* 3R-GaCuO$_{2}$, 5 GPa: PET-OMat-S+D3(BJ) (machine-learned potential) volume 10.8 Å3/atom; vs observed: GaCuO2 (R-3m) at ambient pressure: volume = 11.32 Å³/atom (diffraction)
* Sr3Fe2O5 [Immm]: r²SCAN volume 14.4 Å3/atom